Calculated properties

Crystal & Space group & Case & Functional & Remark & Result & experiment \\
\hline
monoclinic MoCo$_{2}$NiSi$_{5}$ & Cm & - & GGA-PBEsol & - & volume per atom 13 Å3/atom & - \\
ZrCoSn & P-62m & - & r²SCAN & - & cell parameter a 7.083 Å; cell length c 3.609 Å; density ρ 8.542 g/cc; mean nearest-neighbour (NN) spacing 2.682 Å & a = 7.133, c = 3.571 Å (diffraction) \\
monoclinic C$_{2}$H$_{5}$N$_{3}$O$_{3}$ & Cc & external pressure of 4 GPa & r²SCAN+D3(BJ) & doubtful & m$_{h}$* (harmonic average over directions) 2.779 mₑ & - \\
orthorhombic Cu$_{4}$CdHgSn$_{2}$Te$_{8}$ & Amm2 & external pressure of 8 GPa & HSE & - & calculated band gap 0.6 eV & - \\